Calculated properties

| Compound | Symmetry | Case | Method | Remark | Theoretical smallest direct gap [eV] | lab value |
|---|---|---|---|---|---|---|
| trigonal HfSSe | P3m1 | - | rSCAN | - | 1.287 | - |
| YTaO4 | P-4m2 | - | GGA-PBEsol | - | 2.697 | YTaO4 (C2/c): band gap = 5.0 eV (transmittance) |
| beta-sodium disulfide | - | +2% biaxial strain in the (0001) plane | PBE+D3(BJ) | - | 1.350 | - |
| SiO2 | P6222 | +1% biaxial strain in the (0001) plane | PBE0@PBE | - | 8.427 | unstrained SiO2 (P42/mnm): optical gap = 8.75 eV (single crystal, 290 K, optical absorption threshold) |
| orthorhombic PbGeSSe | Pmn21 | - | HSE | doubtful: the step to a band edge, which was taken from another method's bands, may not hold here | 0.704 | - |
| ordered MoS1.5Se0.5 | - | 2D sheet | HSEsol | - | 2.079 | - |
| trigonal ordered Ga0.5Al0.5N | P3m1 | +3% biaxial strain in the (0001) plane | B3LYP | - | 4.192 | - |
| monoclinic ordered In0.25Al0.75N | Cm | +1.5% uniaxial strain along [010] | r²SCAN | - | 2.833 | - |
| hexagonal CdCl2 (cadmium chloride) | P63mc | on the lattice of CdBr2 | PBE+D3+SOC | - | 3.586 | unstrained CdCl2 (R-3m): band gap = 6.4 eV (single crystal, near-normal-incidence reflectance) |
| orthorhombic germanium monosulfide | - | +1% biaxial strain in the (100) plane | PBE0 | - | 2.776 | unstrained GeS (Pnma): smallest direct gap = 1.7 eV (single crystal, 20 K, photoreflectance) |
| tetragonal La2BiF2Cl | P4mm | - | HSE | - | 0.596 | - |
| MoW3Se6Te2 | - | sheet, +1% uniaxial strain in its plane, at right angles to a shortest lattice vector | HSE06@PBE | - | 1.846 | - |